Hf2B2N (space group P63/mmc, hexagonal), spin-orbit: if heavy; the bands' velocities (r2SCAN, with PBEsol's spin-orbit correction); bare plasma frequency from the r2SCAN functional, after any correction for spin-orbit effects 4.91 eV
MnSb2S4 (space group R-3m); r2SCAN+rVV10, with PBEsol+U's ε∞; highest Γ-point phonon frequency including LO–TO splitting 300 cm^-1; maximum principal refractive index n_max 3.90
SiC (space group P-3m1, trigonal); a fit to the RPA's screening (on r2SCAN's bands); inverse screening length μ 1.42 Å⁻¹
Ti7ZrBa8O24 (space group I4mm, tetragonal); r2SCANh; computed bandgap 3.11 eV
LuBO3 (space group P-62c, hexagonal); PBE0; volume per atom 12.4 Å^3/atom [expt.: LuBO3 (R-3c): volume = 11.31 Å³/atom (diffraction)]
PdS2Cl6 (space group P-1, triclinic); rev-vdW-DF2; formation energy from the elements -0.43 eV/atom
Tc2Y (space group Fd-3m, cubic), no spin; r2SCAN; theoretical density 8.57 g/cc; E_coh 5.69 eV/atom; electronic DOS g(EF) 1.132 per eV per atom
GaCa3O (space group Pm-3m, cubic); r2SCAN; magnetization M 0.00 Bohr magnetons per atom
Bi3Ir8Sb5Se6S2 (space group R3); r2SCAN with the gap of HSE06, with independent particles; k_film(365 nm) 2.47; n_film(365 nm) 4.02
Mg7K7H8F13 (space group P-4m2, tetragonal); TASK; computed bandgap 6.82 eV
K4Zn6Ga4SnSb12 (space group I-43m), temperature: 300; Boltzmann equation in PET-MAD, on a structure that the potential relaxed and DFT didn't; average lattice thermal conductivity at 300 K from the Boltzmann transport equation with a machine-learned potential 1.46 W/m·K; largest principal value of the lattice thermal conductivity tensor at 300 K (machine learning interatomic potential, phonon BTE) 1.46 W/m·K; MLIP-BTE phonon thermal conductivity at 300 K, minimised over all directions 1.46 W/m·K; ratio of largest to smallest principal lattice thermal conductivity at 300 K from the phonon Boltzmann equation with a machine-learnt potential 1.00; orientation-averaged phonon thermal conductivity at 300 K excluding phonon-isotope scattering (BTE with MLIP force constants) 1.46 W/m·K; mean relative phonon linewidth at 300 K (BTE, machine-learning potential) 2.06 %
Cu2Ba2RaO5 (space group Cmcm, orthorhombic); r2SCAN+U; formation energy from the elements -2.06 eV/atom
MgYO2F (space group R3m, rhombohedral); r2SCAN; formation energy from the elements -3.58 eV/atom
HgAsP (space group Pna21, orthorhombic); r2SCAN; volume per atom 25.1 Å^3/atom
Cu4Nb5Zr2Sc (space group P4/mmm, tetragonal); r2SCAN; volume per atom 17.0 Å^3/atom
Cu2Si2As3P (space group C2, monoclinic); r2SCAN; formation energy from the elements -0.08 eV/atom